Computed values

TiCuAl₂ (Imm2, #44) (uniaxial strain ∥ [010]: +1.5%) was studied in SevenNet-0 (machine-learned potential), where its volume equals 15.0 Å³ per atom.
KNaCrF6 (P63mc) was studied in r2SCAN meta-GGA, where its largest spin moment on one atom equals 1.950 μB.
HZO (HfZrO₄) (P2₁/m, #11) (uniaxial strain ∥ [100]: +1%) was studied in DFT (PBEsol), where its volume equals 11.0 Å³ per atom.
Within PET-MAD-S 1.6 (machine-learned potential), a freestanding sheet of WMoSe₄ (uniaxially strained in-plane by -0.75%, normal to a shortest lattice vector) is found to have an energy relative to the unstrained cell of 0.655 meV/atom and a uniaxial stress, positive in tension of -0.856 N/m.
Within SevenNet-0 (machine-learned potential), LuLaSn₆ (P4/mmm, #123) is found to have a bulk modulus of 56 GPa.
Within DFT-LDA, Nb₄SiCN₂ (C2/m, #12) is found to have a density of states within about 0.2 eV of the Fermi level of 0.371 states/eV per atom.
MoN (P63/mmc) (-2.4% biaxial strain in the (0001) plane, other dimensions held) was studied in TPSS, where its density of states within about 0.2 eV of the Fermi level equals 0.339 states/eV per atom.
Ti₃Ni₃Al₂ (Pm, #6) was studied in SevenNet-0 (machine-learned potential), where its volume equals 13.6 Å³ per atom.
Ti₄Nb₄Si₅Ge₃ (Pm, #6) was studied in PET-OMat-S (machine-learned potential), where its formation energy equals -0.40 eV per atom.
Within DFT (PBE), ZrSiC₂ (P3m1, #156) is found to have a density of 4.416 g/cm³, a mean distance to the nearest neighbour of 1.978 Å, a lattice constant a of 3.331 Å, a lattice constant c of 16.82 Å and a mean distance from the Zr site to its 4 nearest neighbours of 2.157 Å.
A freestanding sheet of SnPt₃S₂Se₆ was studied in DFT (PBEsol), where its electron affinity equals 4.62 eV.
Within DFT-LDA, TiNb₃C₂N₂ (P3m1, #156) (biaxially strained by +1% in the (0001) plane) is found to have a density of states within about 0.4 eV of the Fermi level of 0.534 states/eV per atom.
Experimentally, SrSnO3 (Pnma) has a volume of 13.13 Å³/atom (diffraction). Within PET-OMAD-S (machine-learned potential), cubic SrSnO3 (Pm-3m) is found to have a volume of 13.4 Å³ per atom.
Within PET-OMAD-S (machine-learned potential), Y₃In₂Al₂GaN₈ (Cm, #8) (uniaxial strain ∥ [100]: +2.4%) is found to have a volume of 12.1 Å³ per atom.
stishovite (silicon dioxide) (P4₂/mnm, #136) (at p = 3 GPa) was studied in DFT (PBE), where its change in volume equals -1.107 %.
Measurements on HFeO2 (goethite (α), Pnma) find a formation enthalpy of -559.3 kJ/mol (298 K). HFeO₂ (Pnma, #62) was studied in TPSS (remark: doubtful: it includes the strain energy of another functional's geometry), where its formation energy equals -1.09 eV per atom.